Computed values

Formula & Symmetry & Case & Method & Remark & Result & measured \\
\hline
Bi$_{2}$Ba$_{2}$O$_{2}$Se$_{3}$ & C2/m & Mg at the Bi position (Mg$_\text{Bi}$), 1 in 6 & r2SCAN meta-GGA & - & calculated widest gap in the density of states around E$_{F}$ 1.969 eV; calculated electronic gap between occupied and empty levels 0.000 eV & - \\
Li3TaSSe3 & R3m & Cl substituting for Se, 1 in 12 & DD-r2SCANH & doubtful & calculated widest gap in the density of states around E$_{F}$ 3.023 eV & - \\
Sc$_{2}$GeO$_{5}$ & C2/c & neutral O monovacancy (V$_\text{O}$) (site 5 of 8), 48-atom cell & HISS & - & calculated widest gap in the density of states around E$_{F}$ 5.041 eV; calculated electronic gap between occupied and empty levels 5.041 eV & - \\
Li$_{2}$H$_{6}$PtO$_{6}$ & P$\bar{3}$ & Cd at the Li position (Cd$_\text{Li}$), 1 in 6 & DD-r2SCANH & - & calculated widest gap in the density of states around E$_{F}$ 3.509 eV; calculated electronic gap between occupied and empty levels 0.000 eV; net spin magnetization integrated over the cell 0.968 μ_B; maximum local spin moment 0.224 μ_B & - \\
GaB$_{2}$P$_{2}$Sb & P3m1 & - & SCAN & - & calculated widest gap in the density of states around E$_{F}$ 0.483 eV; calculated electronic gap between occupied and empty levels 0.483 eV & - \\
ordered Ga$_{2}$Se$_{1.5}$Te$_{1.5}$ & Cm & neutral Se monovacancy (V$_\text{Se}$) (site 2 of 3), 30-atom cell & r2SCAN meta-GGA & - & calculated widest gap in the density of states around E$_{F}$ 1.141 eV; calculated electronic gap between occupied and empty levels 1.141 eV & - \\
InKCl$_{3}$ & R$\bar{3}$ & Ga at the In position (Ga$_\text{In}$) (site 2 of 2), 1 in 8 & HISS & - & calculated widest gap in the density of states around E$_{F}$ 3.604 eV; calculated electronic gap between occupied and empty levels 3.604 eV & - \\
LiNaK$_{2}$Te$_{2}$ & P$\bar{4}$m2 & - & DD-r2SCANH & - & calculated widest gap in the density of states around E$_{F}$ 4.051 eV; calculated electronic gap between occupied and empty levels 4.051 eV & - \\
beta-strontium aluminate & P6$_{3}$ & P at the O position (P$_\text{O}$) (site 2 of 4), 1 in 24 & HSE06 hybrid DFT & doubtful & calculated widest gap in the density of states around E$_{F}$ 2.229 eV & undoped SrAl2O4 (P21): band gap = 6.5 eV \\
Al$_{3}$InAs$_{3}$Sb & Pm & neutral As monovacancy (V$_\text{As}$) (next to 4 Al), 32-atom cell & r2SCAN meta-GGA & - & calculated widest gap in the density of states around E$_{F}$ 0.266 eV; calculated electronic gap between occupied and empty levels 0.056 eV & - \\
Mg3Zn5Se4Te4 & Pm & Cd substituting for Zn (site 1 of 5), 1 in 10 & RS-DDH+SOC & - & calculated widest gap in the density of states around E$_{F}$ 1.991 eV; calculated electronic gap between occupied and empty levels 1.991 eV & - \\
magnesium orthosilicate (Mg$_{2}$SiO$_{4}$) & Cmc2$_{1}$ & C at the O position (C$_\text{O}$) (site 1 of 4), 1 in 24 & HSE06 hybrid DFT & - & calculated widest gap in the density of states around E$_{F}$ 3.182 eV; calculated electronic gap between occupied and empty levels 2.812 eV & undoped Mg2SiO4 (forsterite, Pnma): band gap = 8.7 eV (300 K, normal-incidence specular reflectance) \\